Computed values

| Crystal | Symmetry | Case | Method | Remark | Computed electronic band gap [eV] | expt. |
|---|---|---|---|---|---|---|
| α-SeSn | - | biaxial ε_∥ = +2.4%, (100) plane | PBE0@PBE | doubtful: the step to a band edge, which was taken from another method's bands, may not hold here | 1.77 | unstrained SeSn (orthorhombic GeS type, Pnma): band gap = 0.9 eV |
| LaO₃Sc | R-3c, rhombohedral | at p = 2 GPa | PBEsol | - | 4.00 | LaO3Sc (Pnma) at ambient pressure: band gap = 6.0 eV (onset of optical conductivity) |
| Mo₂N₆TaW₃ | P3m1, trigonal | biaxial ε_∥ = -1.6%, (0001) plane | SCAN | - | 0.00 | - |
| Ba₂O₆SnZr | P4/mmm, tetragonal | P4/mmm atomic arrangement with 67% mixed pairs | HSE06@PBE | - | 5.19 | BaZr0.5Sn0.5O3 (alloy, Pm-3m): band gap = 4.2 eV (UV-vis diffuse reflectance at room temperature) |
| BCNbV | R3m, rhombohedral | - | PW91 | - | 0.00 | - |
| C₃HfTa₂ | I4/mmm, tetragonal | +0.8% axial strain in the [100] direction | PBE | - | 0.00 | - |
| GeMg₂O₆Ti | R3, rhombohedral | - | LAK | - | 3.84 | - |
| CGe₂Pb | P3m1, trigonal | at p = 1.5 GPa | r2SCAN | - | 0.00 | - |
| HfO₄Sn | Pmn2₁, orthorhombic | at p = 20 GPa | PBE | - | 3.21 | - |
| B20 RuSi | - | - | WC | - | 0.24 | band gap = 0.26 eV (electrical transport) |
| HfZr3O8 | Pmm2 | - | PBE0 | - | 6.68 | - |
| Ge₃Pb | P3m1, trigonal | - | PBEsol | - | 0.00 | - |
| CuTi4AlSe8 | F-43m | - | HSE06 | - | 0.00 | - |
| Mg₅O₆Zn | P31m, trigonal | at p = 10 GPa | PBEsol | - | 2.39 | - |
| eta2-AlCu | C2/m | - | PBE | - | 0.00 | band gap = 0 eV (metallic, no gap) |
| anatase (O₂Ti) | - | biaxial ε_∥ = -3%, (001) plane | PBEsol | - | 2.43 | unstrained O2Ti (anatase, I41/amd): band gap = 3.2 eV |
| ordered Si₃.₅Ge₁.₅C₂ | Imm2, orthorhombic | biaxial ε_∥ = -3.6%, (001) plane | LAK | - | 0.00 | - |
| AlIn₂P₃ | I-4m2, tetragonal | at the lattice parameters of In₂AlAs₃ | PBE | - | 0.46 | - |
| GePt₃Si₃Zr | Pm, monoclinic | - | PW91 | - | 0.00 | - |
| AgBaLaO₆Te | F-43m, cubic | - | r²SCAN+D4 | - | 0.78 | - |
| ordered Zr₀.₅Ti₀.₅O₂ | P-4m2, tetragonal | at p = 20 GPa | HSE06 | - | 4.00 | Zr0.5Ti0.5O2 (alloy, Pbcn) at ambient pressure: band gap = 3.65 eV (diffuse reflectance at room temperature) |
| ordered MoS₀.₇₅Te₁.₂₅ | Cm, monoclinic | -2.25% axial strain along [100] at fixed cross-section | r²SCAN+rVV10 | - | 0.24 | - |
| S₆SiZn₄ | Cc, monoclinic | at the lattice parameters of Cd₄SiS₆ | HSE06@PBE | - | 2.61 | - |
| GeO₆Si₂ | C222, orthorhombic | -0.5% axial strain in the [100] direction | GLLB-SC | - | 8.21 | - |